Calculated properties

1. NiPtHf2Si4 (Pm), +0.75% isotropic strain within the (001) plane: DFT (r2SCAN) cell parameter a 5.245 Å, b-axis length 3.952 Å, c 5.705 Å, crystal density 10.15 g/cm^3, nearest-neighbor distance averaged over all atoms 2.505 Å, shortest bond length from Hf to its first coordination sphere 2.682 Å
2. Ni5Fe (Cmmm): DFT-PBEsol cell parameter a 3.478 Å, b-axis length 10.39 Å, c 3.489 Å, crystal density 9.201 g/cm^3, nearest-neighbor distance averaged over all atoms 2.443 Å, shortest bond length from Fe to its first coordination sphere 2.440 Å
3. ordered W0.5Mo0.5Se0.25Te1.75 (P3m1), ε_[1-100] = -1%, uniaxial: r²SCAN+rVV10 cell parameter a 3.491 Å, c 28.23 Å, crystal density 8.488 g/cm^3, nearest-neighbor distance averaged over all atoms 2.688 Å, shortest bond length from Se to its first coordination sphere 2.562 Å, longest Se bond length in the first coordination shell 2.570 Å
4. WTa3B4 (Cm), Cm configuration: DFT (r2SCAN) cell parameter a 6.513 Å, b-axis length 6.280 Å, c 4.605 Å, crystal density 14.52 g/cm^3, nearest-neighbor distance averaged over all atoms 2.129 Å
5. ordered In0.2Al0.8As0.8Sb0.2 (R3m): hybrid DFT (HSE06) cell parameter a 4.141 Å, c 50.83 Å, crystal density 4.250 g/cm^3, nearest-neighbor distance averaged over all atoms 2.494 Å, shortest bond length from As to its first coordination sphere 2.446 Å, longest As bond length in the first coordination shell 2.640 Å
6. Ti4RuFe3 (I4/mmm), -1.5% biaxial strain in the (001) plane: DFT (r2SCAN) cell parameter a 4.146 Å, c 24.02 Å, crystal density 7.402 g/cm^3, nearest-neighbor distance averaged over all atoms 2.550 Å, shortest bond length from Fe to its first coordination sphere 2.539 Å, longest Fe bond length in the first coordination shell 2.576 Å
7. Cu5Ni6Co (Immm): DFT-PBEsol cell parameter a 3.508 Å, b-axis length 6.963 Å, c 10.55 Å, crystal density 9.391 g/cm^3, nearest-neighbor distance averaged over all atoms 2.451 Å
8. ordered Hf0.5Zr0.5Ni4As2 (Cmmm), +2% isotropic strain within the (100) plane: DFT (r2SCAN) cell parameter a 9.725 Å, b-axis length 10.13 Å, c 3.797 Å, crystal density 9.222 g/cm^3, nearest-neighbor distance averaged over all atoms 2.409 Å, shortest bond length from Ni to its first coordination sphere 2.334 Å
9. C17H22B10 (P-1), pressure: 1 GPa: rVV10 (remark: doubtful) cell parameter a 6.568 Å, c 12.23 Å, relative volume variation -5.987 %; vs measured: C17H22B10 (P-1): a = 6.971, b = 11.76, c = 12.98 Å (single crystal, 293 K, single-crystal X-ray diffraction, on the paper's own axes)
10. In2SnGeO7 (Cm): hybrid DFT (HSE06) cell parameter a 6.629 Å, b-axis length 8.998 Å, c 5.211 Å, crystal density 5.810 g/cm^3, nearest-neighbor distance averaged over all atoms 1.879 Å, β (conventional cell) 101.4 °
11. C48H26N20 (P-1), at 1.5 GPa: rVV10 cell parameter a 6.599 Å, b-axis length 10.28 Å, c 13.95 Å, crystal density 1.591 g/cm^3, nearest-neighbor distance averaged over all atoms 1.162 Å, shortest bond length from N to its first coordination sphere 1.029 Å; vs measured: C48H26N20 (P-1): a = 6.886, b = 10.615, c = 14.45 Å (single crystal, 200 K, single-crystal X-ray diffraction, on the paper's own axes)
12. YPtAlGe (Cmcm), -3% biaxial strain in the (001) plane: DFT (r2SCAN) cell parameter a 3.921 Å, b-axis length 17.63 Å, c 4.360 Å, crystal density 8.452 g/cm^3, nearest-neighbor distance averaged over all atoms 2.590 Å, shortest bond length from Ge to its first coordination sphere 2.410 Å